DFT results

DFT (r2SCAN) gives triclinic FeVSb2O8F2 (space group P-1, triclinic) (with the lattice vectors of FeVP2O8F2) a maximum atom-resolved spin moment of 3.070 Bohr magnetons.

DFT (r2SCAN) predicts that NiCr2SnO6 (space group R3) (+1.5% biaxial strain in the (11-20) plane, other dimensions held) has a maximum atom-resolved spin moment of 2.920 Bohr magnetons, a strain-induced change in total energy of 6.262 meV/atom and an average in-plane stress (tensile positive) of 6.714 GPa.

PBEsol+SOC predicts that trigonal Cs2NaMnH6 (space group P-3m1, trigonal) (parallel spin configuration) has a maximum atom-resolved spin moment of 2.069 Bohr magnetons and a maximum absolute local orbital moment of 0.017 Bohr magnetons.

DFT (r2SCAN) predicts that rhombohedral FeBi2PbO6 (space group R3, rhombohedral) (R3-ordered, unlike-pair fraction 29%) has a maximum atom-resolved spin moment of 3.937 Bohr magnetons and a ΔE relative to the R3 ordered structure (100% unlike pairs) of -5.143 meV/atom.

hybrid DFT (HSE06) predicts that orthorhombic NbVO4 (space group Pmn21, orthorhombic) has a maximum atom-resolved spin moment of 1.616 Bohr magnetons.

hybrid DFT (HSE06) predicts that tetragonal Ba2RuFeO6 (space group I4/mmm, tetragonal) has a maximum atom-resolved spin moment of 4.171 Bohr magnetons.

DFT (LDA) gives triclinic CuS2C2O6H6 (space group P-1, triclinic) a maximum atom-resolved spin moment of 0.000 Bohr magnetons.

DFT (PBEsol) predicts that orthorhombic LaMn2SiN (space group Cmcm, orthorhombic) (+1.5% axial strain along [100] at fixed cross-section) has a maximum atom-resolved spin moment of 1.968 Bohr magnetons.

hybrid DFT (HSE06) gives monoclinic TaMnSe5 (space group P21/m, monoclinic) (collinear AFM, moments changing sign from one (010) plane to the next) a maximum atom-resolved spin moment of 3.991 Bohr magnetons.

PBE+U predicts that tetragonal Rb3MnFe2F9 (space group P4/mmm, tetragonal) has a maximum atom-resolved spin moment of 4.680 Bohr magnetons.

hybrid DFT (HSE06) predicts that trigonal Er2CF2 (space group P-3m1, trigonal) has a maximum atom-resolved spin moment of 2.761 Bohr magnetons.

N12-SX gives tetragonal UAsTe (space group I4/mmm, tetragonal) a maximum atom-resolved spin moment of 1.984 Bohr magnetons. As measured, it has an ordered moment of 1.59 μB (for U, 4.2 K, neutron powder diffraction).

DFT (r2SCAN) predicts that Ca6AlFeO2 (space group Fm-3m) has a maximum atom-resolved spin moment of 2.887 Bohr magnetons.

hybrid DFT (HSE06) gives tetragonal C12H36Br2P4Tc (space group I-42m, tetragonal) (external pressure of 3 GPa) a maximum atom-resolved spin moment of 0.845 Bohr magnetons.

hybrid DFT (HSE06) gives tetragonal Mg4VO5 (space group I4/m, tetragonal) (parallel spin configuration) a maximum atom-resolved spin moment of 2.629 Bohr magnetons.

HSE12 predicts that rutile VO2 (space group P42/mnm, tetragonal) has a maximum atom-resolved spin moment of 0.887 Bohr magnetons.

HSEsol predicts that rhombohedral LaFeO3 (space group R-3c, rhombohedral) has a maximum atom-resolved spin moment of 4.235 Bohr magnetons. Measurements on LaFeO3 (Pnma) find an ordered moment of 4 μB (for Fe, 290 K, neutron powder diffraction).

PBEsol+SOC gives tetragonal La2MnZnAs2S2 (space group P-4m2, tetragonal) a maximum atom-resolved spin moment of 3.679 Bohr magnetons and a maximum absolute local orbital moment of 0.029 Bohr magnetons.

DFT (r2SCAN) gives InMnVF6 (space group P312) (-3.6% uniaxial strain along [11-20], other dimensions held) a maximum atom-resolved spin moment of 4.601 Bohr magnetons and a uniaxial stress (tension positive) of -2.861 GPa.

DFT (LDA) gives cubic YFe4Cu3O12 (space group Im-3, cubic) (↑↑↓↓ spin order) a maximum atom-resolved spin moment of 1.344 Bohr magnetons and a total energy with respect to the ferromagnetically initialised state of 42.56 meV per Fe atom.

PBEsol+D3(BJ) gives monoclinic C4H12Br4CuN2 (space group C2/c, monoclinic) (external pressure of 9 GPa) a maximum atom-resolved spin moment of 0.397 Bohr magnetons.

DFT (r2SCAN) gives Ba2MnSe4 (space group Fmmm) (-1% uniaxial strain along [100]) (remark: not the ground state) a maximum atom-resolved spin moment of 3.457 Bohr magnetons, a strain-induced change in total energy of 0.358 meV/atom and a uniaxial stress (tension positive) of -0.561 GPa.

DFT (r2SCAN) predicts that orthorhombic MgNiO2 (space group Pmmm, orthorhombic) has a maximum atom-resolved spin moment of 1.578 Bohr magnetons.

DFT (PBEsol) gives monoclinic In2MnHf2S6 (space group C2/m, monoclinic) a maximum atom-resolved spin moment of 4.129 Bohr magnetons.